{"formula": "Y₃MnO₆", "sg": "P1̄", "xc": "r²SCAN+U", "crystal density [g/cc]": 5.29, "energy above the convex hull of competing phases [meV per atom]": 36}
{"formula": "LiLaCdTeO₆", "sg": "R3", "xc": "r²SCAN+rVV10", "net magnetic moment μ [μB/atom]": 0.00}
{"formula": "SiS₃", "sg": "Cm", "xc": "r²SCAN+rVV10", "crystal density [g/cc]": 2.16, "energy above the convex hull of competing phases [meV per atom]": 37, "cohesion energy [eV per atom]": 4.04}
{"formula": "NiO", "sg": "Fm-3m", "xc": "r2SCAN", "B_0 [GPa]": 218, "measured": "bulk modulus 199 GPa (powder, high-pressure X-ray diffraction)"}
{"formula": "VMn₂C", "sg": "Pnma", "xc": "r2SCAN", "net magnetic moment μ [μB/atom]": 0.00}
{"formula": "Cu₄AlTe₅ (101) surface", "sg": "I4̄", "xc": "r²SCAN+rVV10", "surface formation energy [J/m2]": 0.54}
{"formula": "In₂N", "sg": "P3̄m1", "xc": "r2SCAN", "average volume per atom [Å3/atom]": 19.5}
{"formula": "Cu2GaAlS4", "sg": "I-4", "xc": "r2SCAN", "average volume per atom [Å3/atom]": 18.5}
{"formula": "SnSb₂O₇", "sg": "C222₁", "xc": "r²SCAN+rVV10", "average volume per atom [Å3/atom]": 11.7}
{"formula": "KHf₂V₃O₁₂", "sg": "R3̄c", "xc": "r²SCAN+rVV10", "modulus of elasticity in shear [GPa]": 35, "Young's modulus [GPa]": 94}
{"formula": "Fe4CoBe2Si", "sg": "I4/mcm", "xc": "r2SCAN", "average volume per atom [Å3/atom]": 10.5}
{"formula": "NaCuMn₂Se₃ (112) surface", "sg": "Cmcm", "xc": "r2SCAN", "surface formation energy [J/m2]": 0.41}